CoNiCu (P3m1, #156)
functional: vdW-DF2
N(E) within ~0.2 eV of EF: 1.195 states/eV per atom
average Fermi velocity: 2.797 10⁵ m/s
degree of spin polarisation around EF: -71.66 %
maximum site-projected spin moment: 1.709 μB

Ti5NiBSi2 (Amm2, #38), -1% isotropic strain within the (001) plane
functional: PBEsol
N(E) within ~0.2 eV of EF: 0.937 states/eV per atom
energy relative to the unstrained structure: 2.528 meV per atom
mean in-plane stress (negative in compression): -2.935 GPa

TaVCN (P3m1, #156), +1.5% isotropic strain within the (10-10) plane
functional: PBE
N(E) within ~0.2 eV of EF: 0.715 states/eV per atom
average Fermi velocity: 2.707 10⁵ m/s
energy relative to the unstrained structure: 9.966 meV per atom
mean in-plane stress (negative in compression): 9.825 GPa

Pt2GeSi (Pmc2_1, #26), -1% isotropic strain within the (001) plane
functional: PW91
N(E) within ~0.2 eV of EF: 0.232 states/eV per atom

MnVS4 (Cmmm, #65)
functional: PBE
remark: doubtful
N(E) within ~0.2 eV of EF: 0.670 states/eV per atom
degree of spin polarisation around EF: -28.35 %
maximum site-projected spin moment: 2.365 μB

AgPbAs (P42/mmc)
functional: LDA
N(E) within ~0.2 eV of EF: 0.255 states/eV per atom

Co (cobalt) (Fm-3m, #225)
functional: SCAN
N(E) within ~0.2 eV of EF: 0.593 states/eV per atom
average Fermi velocity: 5.474 10⁵ m/s
degree of spin polarisation around EF: -56.94 %
maximum site-projected spin moment: 1.850 μB
measured: Co (cubic close-packed (fcc), nanocrystalline, Fm-3m): ordered moment 1.8 μB (film, 21.6 nm, for Co, 300 K, SQUID magnetometry)

MnLi (Pm-3m, #221), cell parameters taken from MnV
functional: PBEsol
N(E) within ~0.2 eV of EF: 0.947 states/eV per atom
average Fermi velocity: 2.726 10⁵ m/s
degree of spin polarisation around EF: -56.88 %
maximum site-projected spin moment: 3.207 μB

CdSnN2 (cadmium tin nitride) (R3m, #160), pressure: 3 GPa
functional: r2SCAN
N(E) within ~0.2 eV of EF: 0.123 states/eV per atom

NiS (nickel(II) sulfide) (P4/nmm, #129), pressure: 2 GPa
functional: PBE
N(E) within ~0.2 eV of EF: 1.119 states/eV per atom
average Fermi velocity: 3.231 10⁵ m/s

GeSi4C4Sn (Imm2, #44), -1% isotropic strain within the (001) plane
functional: LDA
N(E) within ~0.2 eV of EF: 0.099 states/eV per atom
mean in-plane stress (negative in compression): -3.081 GPa

TiTaTe4 (P-3m1), -4.5% uniaxial strain along [11-20]
functional: LDA
N(E) within ~0.2 eV of EF: 0.622 states/eV per atom
energy relative to the unstrained structure: 16.45 meV per atom
axial stress under uniaxial loading (tensile positive): -4.435 GPa

WNbS4 (P-6m2), on the lattice of WReS4
functional: SCAN
N(E) within ~0.2 eV of EF: 0.395 states/eV per atom

hexagonal hafnium diboride, uniaxial strain ∥ [0001]: +1.6%, transverse dimensions constant
functional: SCAN
N(E) within ~0.2 eV of EF: 0.097 states/eV per atom
energy relative to the unstrained structure: 3.083 meV per atom
axial stress under uniaxial loading (tensile positive): 7.196 GPa

NbMo (Cmmm, #65)
functional: PBE
N(E) within ~0.2 eV of EF: 0.600 states/eV per atom
average Fermi velocity: 7.831 10⁵ m/s

LiMgPdAu (F-43m, #216)
functional: LDA (VWN)
N(E) within ~0.2 eV of EF: 0.330 states/eV per atom
average Fermi velocity: 8.333 10⁵ m/s